Simulation summary

compound  space group  system  method  remark  magnetization M [Bohr magnetons per atom]  experiment
trigonal ordered ReSe₁.₅Te₀.₅  P3m1, No. 156  lattice parameters set to W₂Se₃Te values  PBE+D3(BJ)  -  0.07  -
rhombohedral Li1 Ni6 O13 Ti2  R3̄, No. 148  -  DFT (r2SCAN)  -  0.32  -
tetragonal Ni1 Pt1  I4₁/amd, No. 141  -  DFT (LDA)  -  0.49  Ni1 Pt1 (disordered, Fm-3m): saturation moment per atom 0.25 μB (disordered, vibrating sample magnetometer)
orthorhombic Br2 Cr2 I1 Sb1  Pmm2, No. 25  -  r2SCAN+rVV10  doubtful: the k-mesh, or the interpolation on it, may be too coarse  1.10  -
monoclinic Cr1 Li1 S2  C2/m, No. 12  +0.8% (001) biaxial strain  DFT (r2SCAN)  -  0.00  -
cubic Co3 Ir1  Pm3̄m, No. 221  -  SCAN  -  1.56  -
B2 CoAl  Pm-3m  -  revTPSS  -  0.00  -
tetragonal Al1 Fe1 La2 O6  P4/mmm, No. 123  -  DFT (PBE)  -  0.25  -
tetragonal diiron phosphide  P4/nmm, No. 129  -  DFT (PBE)  -  0.92  Fe2P (P-62m): saturation moment per atom 0.98 μB (single crystal, 4.2 K, magnetization along the principal axes)
BaSrVSnO6  P3m1  -  DFT (PBEsol)  -  0.10  -
MnFe3  P2/m  -  LDA (VWN)  -  1.70  -
hexagonal Co1 Mn1 P1  P6̄2m, No. 189  input structure: Amm2 (No. 38)  DFT (PBE)  -  0.96  Co1 Mn1 P1 (Pnma): saturation moment per atom 1 μB (approximate)
IrRuCl6  -  sheet, +2% uniaxial strain along a shortest lattice vector, other dimensions held  DFT (PBE)  -  0.12  -
rhombohedral B2 Co3 Hf1  R3̄m, No. 166  -  DFT (PBE)  -  0.00  -
HfCrC  P3m1  on the lattice of HfMoC  DFT (LDA)  -  0.22  -
Tl5CrF9  Pmc21  -  PBE+U  -  0.13  -
cubic iron(II,III) oxide  -  -  vdW-DF-cx  not the ground state  1.85  saturation moment per atom 0.561 μB (spinel, 116 K, just above Verwey transition)
monoclinic iron oxychloride  P2/c, No. 13  under uniaxial strain of -1% in the [100] direction  LDA+U  -  0.00  -
LaMn2Ni3  P6/mmm  -  DFT (r2SCAN)  -  1.36  -
hexagonal Mn1 P2 Ru1  P6̄m2, No. 187  pressure: 3 GPa  DFT (PBEsol)  -  0.00  -
half-Heusler NiTiSb  -  lattice parameters set to NiMnSb values  DFT (r2SCAN)  -  0.00  -
hexagonal S8 V1 W3  P6̄m2, No. 187  (0001) biaxial strain, ε∥ = -2.25%, ε⊥ = 0  PBE+D3(BJ)  -  0.06  -
hexagonal Mn3 Sn2 Zr3  P6̄m2, No. 187  -  DFT (PBEsol)  -  1.19  -
monoclinic Fe7 Ni1  C2/m, No. 12  (001) biaxial strain, ε∥ = +2%, ε⊥ = 0  DFT (PBE)  -  2.15  -
tetragonal Fe1 Ni3 Pd3 Pt1  P4̄m2, No. 115  under +2.25% shear between [001] and [100]  LDA (VWN)  -  0.79  -
TiTaO4  Pmn21  -2% biaxial strain in the (100) plane  LAK  -  0.09  -
TiCrCN  P4/mmm  -  DFT (PBE)  not the ground state  0.59  -
tetragonal Co1 O4 Sb1  I4̄m2, No. 119  (100) biaxial strain, ε∥ = +1.6%, ε⊥ = 0  DFT (LDA)  doubtful  0.14  -
rokühnite (H₄FeO₂Cl₂)  -  +1% (010) biaxial strain  DFT (PBEsol)  -  0.44  unstrained H4FeO2Cl2 (C2/m): saturation moment per atom 0.4722 μB (in a saturating field, 4 K, static-field magnetization)
Ba2TaRuO6  P4/mmm  -  DFT (LDA)  -  0.04  -
trigonal O6 Sc1 Ti2 Y1  P3̄m1, No. 164  lattice parameters set to YScAl₂O₆ values  DFT (PBEsol)  -  0.08  -
cubic Al1 C1 Mn3  Pm3̄m, No. 221  -  rSCAN  -  1.52  saturation moment per atom 0.75 μB (cubic perovskite)